Calculated properties

Ag3SbTe4 [Pm-3m] by GGA-PBEsol => unit-cell edge length a 5.872 Å, mass density 7.837 g/cm^3, avg. NN distance rNN 2.936 Å
Cd2MgS3 [P3m1], +2.4% biaxial strain in the (0001) plane by GGA-PBEsol => unit-cell edge length a 4.185 Å, c 9.765 Å, mass density 3.872 g/cm^3, avg. NN distance rNN 2.501 Å, distance from cadmium to the closest atom in its first coordination shell 2.534 Å, largest Cd–ligand distance in the first coordination shell 2.544 Å
B2NP [P3m1, no. 156] by rev-vdW-DF2 => unit-cell edge length a 2.662 Å, c 14.11 Å, mass density 2.554 g/cm^3, avg. NN distance rNN 1.717 Å
10H-SiC [P3m1, no. 156], -2% uniaxial strain along [0001] by GGA-PBEsol => unit-cell edge length a 3.085 Å, c 24.67 Å, mass density 3.275 g/cm^3, avg. NN distance rNN 1.866 Å, distance from silicon to the closest atom in its first coordination shell 1.863 Å, largest Si–ligand distance in the first coordination shell 1.881 Å [measured: unstrained SiC (10H, P3m1): a = 3.08, c = 25.18 Å; unstrained SiC (4-layer polytype, P63mc): density 3.18 g/cm³ (ceramic, sintered, mixed 4H/6H, powder with 0.38 wt% O)]
indium gallium phosphide (In5GaP6) [P-4m2, no. 115], -1% uniaxial strain along [001] by GGA-PBEsol => unit-cell edge length a 4.114 Å, c 17.25 Å, mass density 4.719 g/cm^3, avg. NN distance rNN 2.499 Å, distance from gallium to the closest atom in its first coordination shell 2.407 Å, largest Ga–ligand distance in the first coordination shell 2.407 Å
Sb16Te3 [R-3m] by PBE+D3(BJ) => unit-cell edge length a 4.318 Å, c 106.6 Å, mass density 6.748 g/cm^3, avg. NN distance rNN 2.961 Å, distance from tellurium to the closest atom in its first coordination shell 3.018 Å, largest Te–ligand distance in the first coordination shell 3.150 Å [measured: a = 4.282, c = 108.702 Å (powder, 90 K, diffraction)]
Y-Co-Ga compound YCoGa5 [P4/mmm, no. 123] by GGA-PBE => unit-cell edge length a 4.229 Å, c 6.834 Å, mass density 6.747 g/cm^3, avg. NN distance rNN 2.623 Å [measured: a = 4.213, c = 6.793 Å (HoCoGa5-type tetragonal, single crystal, 296 K, single-crystal X-ray diffraction)]
In5P4Sb [I-4] by GGA-PBEsol => unit-cell edge length a 9.481 Å, c 6.007 Å, mass density 5.042 g/cm^3, avg. NN distance rNN 2.572 Å
TaPtTe4 [P2/m] by r2SCAN+rVV10 => unit-cell edge length a 6.196 Å, cell parameter along the b axis 3.879 Å, c 6.904 Å, mass density 8.871 g/cm^3, avg. NN distance rNN 2.731 Å, conventional-cell β 90.63 deg
BaCaCr2O6 [P4/mmm], spins ferromagnetic by GGA-PBEsol => unit-cell edge length a 3.836 Å, c 7.545 Å, mass density 5.645 g/cm^3, avg. NN distance rNN 2.043 Å
TaNbP4 [Cm] by GGA-PBEsol => unit-cell edge length a 8.828 Å, cell parameter along the b axis 3.246 Å, c 7.483 Å, mass density 7.051 g/cm^3, avg. NN distance rNN 2.449 Å, conventional-cell β 119.1 deg
ordered Ga0.5Al0.5P [R3m, no. 160], +3% biaxial strain in the (0001) plane by GGA-PBEsol => unit-cell edge length a 3.973 Å, c 18.62 Å, mass density 3.105 g/cm^3, avg. NN distance rNN 2.367 Å, distance from gallium to the closest atom in its first coordination shell 2.366 Å, largest Ga–ligand distance in the first coordination shell 2.411 Å
nickel silicide (NiSi) [Pmmn, no. 59], +1.5% biaxial strain in the (001) plane by GGA-PBE => unit-cell edge length a 3.077 Å, cell parameter along the b axis 3.320 Å, c 4.681 Å, mass density 6.026 g/cm^3, avg. NN distance rNN 2.340 Å, distance from nickel to the closest atom in its first coordination shell 2.340 Å [measured: NiSi (Pmmn): a = 3.027 Å (powder XRD, on the paper's own axes); unstrained NiSi (orthorhombic, Pnma): density 5.97 g/cm³ (calculated from X-ray lattice constants)]
CoBC [P-6m2, no. 187] by GGA-PBE => unit-cell edge length a 2.736 Å, c 3.587 Å, mass density 5.838 g/cm^3, avg. NN distance rNN 1.850 Å
SeBr [Aea2, no. 41] by rev-vdW-DF2 => unit-cell edge length a 15.16 Å, cell parameter along the b axis 6.379 Å, c 4.724 Å, mass density 4.620 g/cm^3, avg. NN distance rNN 2.403 Å, distance from bromine to the closest atom in its first coordination shell 2.466 Å [measured: a = 14.069, b = 6.744, c = 5.309 Å (diffraction, on the paper's own axes)]
Cd2AsCl [P3m1, no. 156], -2% uniaxial strain along [0001] by GGA-PBEsol => unit-cell edge length a 4.449 Å, c 6.622 Å, mass density 4.904 g/cm^3, avg. NN distance rNN 2.602 Å, distance from cadmium to the closest atom in its first coordination shell 2.537 Å, largest Cd–ligand distance in the first coordination shell 2.764 Å
CuPt-ordered GaP0.5As0.5, +1% biaxial strain in the (0001) plane by GGA-PBEsol => unit-cell edge length a 3.961 Å, c 19.14 Å, mass density 4.700 g/cm^3, avg. NN distance rNN 2.388 Å, distance from gallium to the closest atom in its first coordination shell 2.356 Å, largest Ga–ligand distance in the first coordination shell 2.450 Å
La-Mn-Ni-Sn compound LaMnNi4Sn [P63/mmc, no. 194] by GGA-PBE => unit-cell edge length a 4.988 Å, c 20.14 Å
B2 CoFe by GGA-PBE => unit-cell edge length a 2.841 Å, mass density 8.308 g/cm^3, avg. NN distance rNN 2.461 Å, distance from iron to the closest atom in its first coordination shell 2.461 Å, largest Fe–ligand distance in the first coordination shell 2.461 Å [measured: a = 2.856 Å, density 8.23 g/cm³ (wairauite, calculated from X-ray cell)]
cobalt platinum nickel silicide (Co2Pt5NiSi8) [Cm, no. 8], +2% uniaxial strain along [100] by GGA-PBEsol => unit-cell edge length a 11.98 Å, cell parameter along the b axis 6.841 Å, c 5.344 Å, mass density 10.44 g/cm^3, avg. NN distance rNN 2.325 Å, distance from nickel to the closest atom in its first coordination shell 2.356 Å
PbSb2Te4, 2D slab by GGA-PBEsol => unit-cell edge length a 4.306 Å, avg. NN distance rNN 3.056 Å, thickness between the outermost atoms 11.11 Å
ordered In0.5Ga0.5Se0.5Te0.5 [Fmmm, no. 69] by GGA-PBEsol => unit-cell edge length a 6.505 Å, cell parameter along the b axis 11.32 Å, c 11.57 Å, mass density 6.100 g/cm^3, avg. NN distance rNN 2.703 Å
titanium tantalum niobium carbide (Ti3Ta2NbC6) [P3m1, no. 156], +0.8% biaxial strain in the (0001) plane by GGA-PBEsol => unit-cell edge length a 3.122 Å, c 15.05 Å, mass density 8.765 g/cm^3, avg. NN distance rNN 2.189 Å, distance from niobium to the closest atom in its first coordination shell 2.209 Å, largest Nb–ligand distance in the first coordination shell 2.213 Å
lithium manganese vanadium fluoride (LiMnVF6) [P42nm, no. 102] by r²SCAN => unit-cell edge length a 4.694 Å, c 9.359 Å, mass density 3.652 g/cm^3, avg. NN distance rNN 1.970 Å, distance from lithium to the closest atom in its first coordination shell 2.011 Å, largest Li–ligand distance in the first coordination shell 2.072 Å [measured: a = 4.735, c = 9.41 Å (293 K, diffraction); LiMnVF6 (trigonal, LiMnGaF6 type, P321): density 3.705 g/cm³ (X-ray density)]